With r²SCAN+rVV10, we obtain for W3Sn (Pm-3n) a near-Fermi-level density of states (DOS, window half-width ≈ 0.2 eV) of 0.483 states/eV per atom.

With PET-OMat-S (machine-learned potential), we obtain for Fe7Mn3PdNi3 (P4mm) a lowest zone-center optical phonon frequency (negative if imaginary) of 49.52 cm⁻¹.

With r2SCAN, we obtain for Pb2Ge2SSe3 (Cmmm) a theoretical density of 6.745 g/cm³, a mean distance to the closest neighbouring atom of 2.904 angstrom, an a-axis lattice constant of 8.312 angstrom, a lattice constant b of 11.84 angstrom, a c of 4.147 angstrom and an average distance from the Pb site to its 6 nearest neighbors of 2.944 angstrom.

Calculations on Ge2Sb2Se5 (Cm) (+1.5% uniaxial deformation along [100], cell otherwise fixed) with HSEsol (remark: doubtful: the cells may differ in a second way, such as a distortion that only some of them made, so their differences needn't come from the stated change) yield a calculated E_g of 0.28 eV.

Calculations on Ca2MnMoO6 (I4/m) with PBEsol (remark: doubtful) yield a near-Fermi-level density of states (DOS, window half-width ≈ 0.2 eV) of 0.340 states/eV per atom, a spin polarisation in the vicinity of the Fermi level of -35.70 % and a largest local magnetic moment (spin contribution) of 2.223 μ_B.

With LDA, we obtain for AgCrP2S6 (P2/c) (remark: not the ground state) a net spin moment of 0.30 μB/atom.

Calculations on Hg5Mg2Te7 (R-3m) with PBEsol yield a volume of 26.9 A^3/atom.

With PET-MAD-S 1.6 (machine-learned potential), we obtain for Li2HgSiS2Se2 (Fmm2) a ΔE_f of -0.93 eV atom⁻¹.

With HSE06+D3, we obtain for C12H10Cl2HgN2O4 (P-1) (at p = 1 GPa) (remark: doubtful) a harmonic mean of the directional hole effective masses of 2.061 m_0.

Calculations on KSnAs (P63mc) (lattice parameters set to KSnSb values) with LDA (remark: doubtful: the gap is so narrow that the bands may be inverted) yield a conduction-band effective mass of 0.18 m_0.

With PBEsol+D3(BJ), we obtain for Cu2InAlO4 (P2/m) a conduction-band effective mass of 0.56 m_0.

With PBEsol+DMFT, we obtain for LuNiZn4 (F-43m) a calculated E_g of 0.00 eV.

With HSE06, we obtain for BeHg2Se2Te (P3m1) a ΔE_f of -0.38 eV atom⁻¹.

Calculations on FePd3Ag (Cmcm) with MACE-MPA-0 (machine-learned potential) yield a volume of 15.3 A^3/atom.

With optB88-vdW, we obtain for Ni7LiCu4 (Pmm2) a near-Fermi-level density of states (DOS, window half-width ≈ 0.4 eV) of 1.176 states/eV per atom, a spin polarisation in the vicinity of the Fermi level of -27.28 % and a largest local magnetic moment (spin contribution) of 0.339 μ_B.

Calculations on PtB (I4/mmm) (applied [110]–[001] shear of +5.4%) with PET-OMat-S (machine-learned potential) yield an E_strained − E_unstrained of 6.469 meV per atom and a shear stress τ of 2.717 GPa.

With LC-ωPBE, we obtain for Se (C2/c) (remark: doubtful: the cell may not be fully relaxed) a calculated E_g of 6.72 eV. Experiment gives Se (hexagonal tellurium structure) a band gap of 1.8 eV (298 K).

With PET-OMat-S (machine-learned potential), we obtain for Sc2ZnS (Cmcm) a volume of 18.7 A^3/atom.

Calculations on BS (P-3m1) with revM11 yield a threshold energy for strong absorption (10 per micrometer) of 9.352 eV, a 589 nm reflectivity of 11.39 %, an optical constant n at 589 nm of 2.019, an Im(ñ) at 589 nm of 0.000, an optical constant n at 193 nm of 2.214 and an Im(ñ) at 193 nm of 0.000.

Calculations on MnNi5Ga4 (P4/mmm) (at p = 10 GPa) with LAK yield a net spin moment of 0.51 μB/atom.

With r2SCAN, we obtain for In5P2As2Sb (C2) a calculated minimum vertical band gap of 0.362 eV.

Calculations on CsLi2I3 (P-4m2) with MN12-SX yield a calculated minimum vertical band gap of 4.626 eV.

Calculations on MnFe (P-3m1) with r2SCAN yield a calculated E_g of 0.00 eV.

With PBEsol, we obtain for HfPd3Te2Se6 (P1) a near-Fermi-level density of states (DOS, window half-width ≈ 0.4 eV) of 0.389 states/eV per atom.

With MACE-MPA-0 (machine-learned potential), we obtain for Fe2CoPd (P-6m2) a volume of 13.0 A^3/atom.

With HSE12s, we obtain for La2Ru3CoZn4 (P-4m2) a calculated E_g of 0.00 eV.

With r2SCAN, we obtain for Pb2SSe (P3m1) a harmonic mean of the directional hole effective masses of 0.321 m_0.

With r²SCAN+D3(BJ), we obtain for C7H7ClO4 (P-1) (+3% biaxial strain in the (010) plane) (remark: doubtful) a harmonic mean of the directional hole effective masses of 5.360 m_0.

With HSE06, we obtain for HgCd3STe3 (R3m) a calculated minimum vertical band gap of 0.614 eV.

With MACE-MPA-0 (machine-learned potential), we obtain for Co2Ag (I4/mcm) a lowest zone-center optical phonon frequency (negative if imaginary) of -104.1 cm⁻¹.

With PET-OMat-S (machine-learned potential), we obtain for Sc5As4Te (Immm) a bulk modulus B of 80 GPa.

With RPA@r²SCAN, we obtain for D022 VAl3 (I4/mmm) a ΔE_f of -0.31 eV atom⁻¹. In experiments on VAl3 (I4/mmm), the formation enthalpy is -111 kJ/mol (at 298 K, by calorimetry).